DFT results

compound; symmetry; case; measured; functional; remark; result
LaGaAl2O6; P-1; -; -; DFT-PBEsol; -; "shear modulus (Hill average) 64.75 GPa; Young's modulus (Hill average) 167.6 GPa; highest zone-centre vibration of the computed cell 810.0 cm⁻¹; Poisson's ratio (Hill average) 0.294; longitudinal speed of sound in a polycrystal 6.747 km/s; transverse speed of sound in a polycrystal 3.643 km/s"
BaMg2Si2; I4/mmm; (100) face, 11.5 Å film; -; DFT-r2SCAN; doubtful; density of states within about 0.2 eV of the Fermi level 0.338 states/eV per atom
Sc5AgSeS7; R3m; -; -; DFT-r2SCAN; -; mean electron mass 0.66 electron masses
Hf2NbWC4; C2/m; (010) face, 7.9 Å film; -; DFT (LDA); doubtful: it includes the strain energy of another functional's geometry; surface energy 3.54 J/m²
ZrSi2; C2/c; Ni substituting for Si (next to 2 Si and 6 Zr), 1 in 20; -; DFT-HSE06; -; substitution energy 0.26 eV
ThFe2Ge2; I4/mmm; In substituting for Ge, 1 in 10; -; DFT-HSE06; -; density of states within about 0.4 eV of the Fermi level 0.398 states/eV per atom
LaCoBN; P4/nmm; (100) face, 9.2 Å film; -; DFT-HSE06; -; calculated band gap 0.00 eV
Ta13W3; Amm2; neutral interstitial H atom (H_{i}), 32-atom cell; -; optB88-vdW; -; density of states within about 0.4 eV of the Fermi level 1.086 states/eV per atom
silica; P1; -; -; DFT-r2SCAN; -; "lattice constant a 4.917 Å; lattice constant b 7.087 Å; lattice constant c 7.093 Å"
monoclinic Cu2SiS3; -; substitutional Sb on the Si site (Sb_{Si}), 1 in 6; undoped Cu2SiS3 (Cc): band gap = 2.56 eV (powder); DFT-HSE06; -; "calculated widest gap near the Fermi level 1.987 eV; calculated gap between filled and empty levels 0.000 eV"
MgYRh4Sb2; R-3m; (11-20) surface, 8.9 Å film; -; MACE-MPA-0 (machine-learned potential); -; surface energy 1.07 J/m²
TiIrCoSi; F-43m; (110) face, 8.3 Å film; -; DFT-r2SCAN; not the ground state; work function 4.51 eV
MgHfZnCd; Pmmm; -; -; DFT-HSE06; -; density of states within about 0.4 eV of the Fermi level 0.308 states/eV per atom
Na4UO5; I4/m; (001) face, 4.6 Å film; -; HISS+SOC; -; calculated band gap 4.49 eV
YInSe3; P21/m; (100) surface, 13.9 Å film; -; DFT-r2SCAN; -; "mean distance to the nearest neighbour 2.641 Å; distance between the film's outermost nuclei 12.03 Å; shortest distance between two atoms 2.517 Å"
Hg4ZnSeTe4; I-4; substitutional Cd on the Hg site (Cd_{Hg}), 1 in 12; -; PET-OMat-S (machine-learned potential); -; substitution energy -0.64 eV
Ta3Mn; P4/mmm; substitutional Zr on the Ta site (Zr_{Ta}) (13-fold site), 1 in 24; -; DFT-r2SCAN; -; "lattice constant a 3.129 Å; lattice constant c 6.646 Å; mean distance from the doped site to its 13 nearest neighbours 2.926 Å; change in volume per atom 0.686 %"
AuCu5Sn4; P1; neutral native Cu interstitial (Cu_{i}), 30-atom cell, from the pure elements; -; DFT-PBEsol; -; defect formation energy -0.05 eV
ScInAlN3; C2/c; (010) face, 4.7 Å film; -; DFT-r2SCAN; -; "mean distance to the nearest neighbour 2.043 Å; distance between the film's outermost nuclei 3.546 Å; shortest distance between two atoms 1.906 Å"
In2GaAsSb2; I-4m2; neutral Ga-on-Sb antisite, 30-atom cell, from the pure elements; -; DFT-r2SCAN; -; defect formation energy 1.38 eV
CaHgBr2; R-3m; (11-20) face, 14.5 Å film; -; DFT-r2SCAN; -; surface energy 0.25 J/m²
Ba3Ga2; -; (110) thin film, about 12 Å thick, with Sr for the outermost Ba; -; DFT-HSE06; -; density of states within about 0.2 eV of the Fermi level 0.612 states/eV per atom
TaMo3S4Se4; P1; substitutional As on the Se site (As_{Se}) (site 3 of 4), 1 in 8; -; HSE06+D3(BJ); doubtful: it includes the strain energy of another functional's geometry; substitution energy 1.64 eV
Al2PSb; R-3m; -; -; DFT-r2SCAN; -; volume 19.5 Å³ per atom
Pd7Ag2; -; (10-11) thin film, about 11 Å thick ({311} on the underlying cubic axes), with Cd for the outermost Ag; -; DFT-r2SCAN; -; work function 4.64 eV
ZnIr2Sn2; P-3m1; neutral Ir-on-Zn antisite, 30-atom cell; -; DFT-PBEsol; -; density of states within about 0.4 eV of the Fermi level 0.461 states/eV per atom
Rb4IrO4; I4/m; (100) face, 4.1 Å film; -; r2SCAN+D3(BJ)-ATM; not the ground state; net moment 0.33 μB per atom
BaScCuTe3; Cmcm; -; -; DFT-r2SCAN; -; "calculated widest gap near the Fermi level 0.476 eV; calculated gap between filled and empty levels 0.476 eV"
ScInS3; -; substitutional La on the Sc site (La_{Sc}) in a sheet, 1 in 4; -; HSE12s; doubtful; electron affinity 3.99 eV
Ca3Ga4Al2; C2/m; (010) surface, 8.8 Å film; -; DFT-PBEsol; -; work function 3.90 eV
rock-salt titanium carbide; -; substitutional Ag on the Ti site (Ag_{Ti}), 1 in 16; -; SevenNet-l3i5 (machine-learned potential); -; substitution energy 6.48 eV
Co6Cu; C2/m; (001) face, 7.3 Å film; -; DFT-PBEsol; -; net moment 1.48 μB per atom